rev-vdW-DF2 run on Li atom adsorbed on the surface of a freestanding 1T-PtSe₂ monolayer (remark: not checked against measurements) finished: binding energy of the free neutral atom to the sheet (positive if bound) = 2.08 eV
r²SCAN-D4/SMD//B3LYP-D4 run on splitting of the germanium model compound GeH₂(GeH₃)-GeH₃ at the Ge-Ge bond by the OH⁻ anion in water, reactants plus 3 explicit H2O, etchant conc. 1 M, direct non-adduct route (remark: this method missed its lab check; the vibrations don't confirm a saddle) finished: first-step activation free energy measured from the separated reactants (Ge–O formation with Ge–Ge scission and H transfer, 25 °C) = 90.1 kJ/mol
HISS run on α-gallium mononitride, Ca_Ga–Hᵢ center, net magnetization 1 μB (q = +1), 0 μB (q = 0) (remark: such values missed their lab check) finished: vertical emission energy for radiative electron capture at charge state +1 = 2.89 eV, vertical optical ionization energy, hole to the valence band, initial charge state +1 = 1.17 eV
PBEsol ΔSCF on r²SCAN+rVV10 geometries run on dried a-SiO₂ with strained, exposed Si atoms and 1.4 free OH groups per nm², N atom (in C9H24N3Zr; bonded to 2 C and Zr; N-C 1.44 to 1.45 Å, N-Zr 2.04 Å) of reacted Zr(NEtMe)4 (split into C9H24N3Zr (on O and Si) and C3H8N (on Si)), surface coverage 0.69 nm⁻² (remark: not checked against measurements; one small patch, and a learned potential made the glass; the surface is metastable, as it has a lower form; other products may be lower) finished: ΔBE(N 1s) vs. N bonded to 2 C and Zr in Zr(NEtMe)4(g) = 0.24 eV
optB88-vdW//rev-vdW-DF2 run on reaction 2 RhAl(s) + RhF6(g) → 2 AlF3(s) + 3 Rh(s) (remark: this method missed its lab check, putting depositions too far uphill) finished: ZPE-uncorrected reaction energy (electronic energies only) = -16.87 eV, reaction free energy ΔG(T = 200 °C, pi = 1 bar for each gas) = -15.68 eV, reaction free energy ΔG(T = 300 °C, pi = 1 bar for each gas) = -15.45 eV, reaction free energy ΔG(T = 400 °C, pi = 1 bar for each gas) = -15.22 eV
scalar-relativistic r²SCAN run on isolated O⁰–Nb⁰ atom pair, stationary Nb atom bombarded by O at the stated lab energy, classical treatment, repulsive wall only, lowest state found (remark: not checked against measurements) finished: Sn at 117 eV = 73.6 eV Å², Sn at 352 eV = 139 eV Å², Sn at 1172 eV = 233 eV Å², Sn at 3517 eV = 313 eV Å²
ωB97X-D3(BJ) run on gas-phase conversion of SiCl₄ to SiCl₃OCH(CH₃)₂ via protonolysis by CH₃CH(CH₃)OH with release of HCl finished: ΔS‡ (298 K, 1 bar, singlet path, vs. separated reactants) = -173.7 J/(mol K), ΔZPE‡ (singlet, relative to separated reactants) = -2.4 kJ/mol
RPBE run on LiIr₃ (Imm2, No. 44), a < c < b finished: cell parameter a = 2.707 angstrom, b = 8.808 angstrom, cell parameter along the c axis = 4.728 angstrom [experimental value: a = 2.673, b = 8.695, c = 4.67 Å (diffraction, on the paper's own axes)]
r²SCAN-D4//ωB97X-D3(BJ) run on gas-phase dissociative electron attachment e⁻ + W(OMe)3 → W(OMe)2 + OCH3⁻ (remark: not checked against measurements; a ground state's spin is unsure) finished: thermochemical onset at 0 K = 2.43 eV
r2SCAN run on RuAl (ruthenium monoaluminide) (Pm-3m, No. 221), vacancy-assisted Ni migration, occupying the Ru lattice site, associated with a missing Ru atom (remark: not checked against measurements; activation energies built on it missed their lab check) finished: Em (3D) = 2.28 eV, highest saddle-point energy for solute jumps, relative to the most stable solute–vacancy pair = 2.04 eV
LAK on r²SCAN geometries run on amorphous In-Zn oxide (In:Zn = 1:1), O atom (bonded to 3 In and 1 Zn; 3.18 Å from the defect) at an O vacancy holding one H (charge +1; as H on metal; the missing O was bonded to 3 In and 1 Zn; nearest metals Zn at 1.9 Å, In at 2.2 Å, In at 2.6 Å, In at 2.7 Å and Zn at 2.7 Å) (remark: such values missed their lab check; a learned potential made the glass; the sign means little, as η is near 1) finished: NQCC C_Q for ¹⁷O = 1.87 MHz
optB88-vdW//rev-vdW-DF2 run on CH₃C(CH₂)(CH₃)NH₂/Ru(0001) (remark: the same calculation in rev-vdW-DF2 missed its lab check) finished: ΔEf (vs. CH₄(g), NH₃(g), H₂(g)) = 1.52 eV
ωB97M-V/SMD//B3LYP-D4 run on first intermediate species in the mechanism by which OH⁻ splits the Ge–O linkage of GeCl(OH)₂–OGeH₃ (a molecular cluster model of GeO₂) in water, 3 further explicit waters, etchant at 1 mol/L, associative path; at this point: adduct finished: bond order (Wiberg) of the Ge–O linkage to the departing fragment = 0.63, IAO charge on the central Ge atom = 1.62 e, IAO charge on the leaving O = -0.94 e
B3LYP-D4/C-PCM with no outer waters run on [CrCl₄(OH)(H₂O)]2− in water, octahedral, S = 3/2 finished: internuclear distance between the most positively charged H and the O bonded to it = 0.974 angstrom, zero-point energy = 110.9 kJ/mol, CN of Cr = 6
ωB97M-V//ωB97X-D3(BJ) run on gaseous Zn(OH)(dmap), name: (1-dimethylamino-2-propoxo)(hydroxo)zinc finished: energy change of the cation on relaxation from the neutral geometry (with rearrangement) = -0.82 eV
r2SCAN run on amorphous In-Ga-Zn oxide (In:Ga:Zn = 2:2:1), O atom (bonded to 2 Ga and 1 Zn; 2.37 Å from the defect) at interstitial H (charge +1; as a hydroxyl; nearest metals Ga at 2.5 Å, In at 2.7 Å, Ga at 2.8 Å, Zn at 2.8 Å and In at 2.9 Å) (remark: not checked against measurements; a learned potential made the glass; without the cell's charged background, about 0.2 eV higher per unit of positive charge; with the core hole its sign may differ) finished: ΔEB(O 1s, initial state) with respect to the pristine-film O average = -0.04 eV, initial-state O 1s core-level binding energy shift relative to the same atom in the defect-free structure = 0.24 eV
r²SCAN+rVV10 run on epitaxial Os strained to the in-plane lattice of Mo(110) (remark: this method missed its lab check on wetting) finished: energy per atom to add ML 1, referenced to strain-free bulk metal (negative if wetting) = 0.32 eV, ΔEf (ML 2) per atom vs. unstrained bulk metal = 0.62 eV, ΔEf (ML 3) per atom vs. unstrained bulk metal = 0.44 eV, first-monolayer wetting energy per unit area relative to the bulk metal (negative = wetting) = 0.73 J m-2, mean adatom binding energy in the first ML, gas-phase atom reference (positive = bound) = 8.24 eV, energy per atom for the first ML to go subsurface, under the outermost substrate layer = 0.31 eV
HISS run on vacant O site near the boundary between non-crystalline SiO₂ and non-crystalline InGaZnO₄, 1.3 Å into the amorphous SiO2 from interface 2, total charge +1, reaction: among the atoms of Si-H-Si, a step that breaks In-O, Zn-O, Zn-O, O-Si and Si-H and forms In-O, Zn-O, Si-Si and O-H (remark: one path at one site in one model; a more direct path may be much lower; an end point may not be fully relaxed; more than one step, with one saddle converged; the path dips below its end; the products have a lower arrangement; not checked against measurements) finished: reverse barrier = 0.46 eV
ωB97M-V/SMD//B3LYP-D4 run on aqueous cleavage of the In-O bond of In(OH)2(H2O)-OSn(OH)3 (a cluster model of an oxide of In, Ga, Zn or Sn, such as IGZO or ITO) by HF2⁻, pathway with the entering group first bound to the metal, at 1 M etchant with 3 more explicit waters (remark: this method missed its lab check; the change with temperature is unreliable; rough, as its top isn't a saddle; the metal has fewer neighbors than in many solids, so may react far more easily than its film; the metal may hold too few waters; ωB97M-V's barriers on metals are below measured ones; forms with a further bridge, which can be much lower, were left out) finished: overall free-energy barrier ΔG‡ (80 °C, largest climb from the reactants or any earlier minimum) = 33.4 kJ/mol, common logarithm of the transition-state theory (TST) rate per bond per second in 1 molar etchant at 80 °C = 7.9
PBEsol + Landauer transport run on asymmetric 33.6° grain boundary (-2 -13 5)/(-3 -3 2) (Σ33) in fcc Ag (remark: the same calculation in r2SCAN missed its lab check) finished: resistance-area product = 0.210 fΩ m², mean reflection coefficient for electrons arriving from the (-2 -13 5) grain = 15.9 %, mean reflection coefficient for electrons arriving from the (-3 -3 2) grain = 15.0 %, Landauer conductance per unit cross-sectional area = 0.7380 ×10¹⁵ S/m²
HSE06 run on an O vacancy with added N near the interface of amorphous Al2O3 on amorphous InGaZn4O7, 1.9 Å into the amorphous Al2O3 from interface 1 (remark: one site in one model) finished: net spin polarization N↑ − N↓ in charge state +3 = 0.00 μB, shortest interatomic distance from the N atom to a bonded neighbour, O, charge state +3 = 1.416 angstrom, IAO-based partial atomic charge on N at total charge +3 = -0.20 e
ωB97M-V/SMD//B3LYP-D4 with 12 explicit outer waters and a learned potential's vibrations run on the aqueous conversion of [In(C2H7O7P2)(H2O)4]²⁺ (octahedral, singlet, ligand bound by 2 phosphoryl O, protonated at alcohol O and phosphoryl O ×3) to [In(C2H7O7P2)(H2O)6]²⁺ (capped octahedral, singlet, ligand bound by 1 phosphoryl O, protonated at alcohol O and phosphoryl O ×3), balanced by liquid water; ligand, in any protonation state: 1-hydroxyethane-1,1-diphosphonate (remark: not checked against measurements; unsure by about 10 kJ/mol) finished: standard Gibbs energy change (ΔG°, 25 °C) = 30.0 kJ/mol
rev-vdW-DF2 run on Al/Ni-terminated NiAl(110) with adsorbed CH₃N(C)CH₃ finished: q_Bader(ads) = -0.68 e, work-function difference between the surface with and without the adsorbate, one adsorbate per 0.94 nm² = -1.04 eV, highest harmonic vibrational frequency of the adsorbate = 3033 cm⁻¹
PBEsol run on In- and Ta-codoped o-HfO₂ (Pca2₁), In at 12.5% and Ta at 12.5% of the cation sublattice, fully relaxed Hf₂₄In₄Ta₄O₆₄ supercell, one special quasi-random structure finished: direction-averaged clamped-strain static permittivity = 23.4, static relative permittivity εr along the long axis a at constant strain = 21.0, constant-strain static dielectric constant, b-axis component = 25.8, clamped static relative permittivity along the polar axis c = 23.5